First-principles data

Q: What does rev-vdW-DF2 give for Sb4Te3 in R-3m, no. 166?
A: The electronic DOS in a window of about ±0.2 eV centered on the Fermi energy is 0.084 states/eV per atom.

Task: estimate the MS-PBEl result for BaZnIn in P6_3/mmc, no. 194.
Answer: electronic DOS in a window of about ±0.4 eV centered on the Fermi energy 0.594 states/eV per atom

Q: What does MN12-SX give for ScPtAu2 in P4/mmm?
A: The calculated band gap E_g is 0.00 eV.

Q: What does rVV10 give for C40H60N2O6 in P-1, no. 2 (external pressure of 4 GPa) (remark: doubtful)?
A: The lattice constant c is 16.12 Å.
In experiments on C40H60N2O6 (P-1), a = 5.097, b = 10.746, c = 16.604 Å (single crystal, 120 K, single-crystal X-ray diffraction, on the paper's own axes).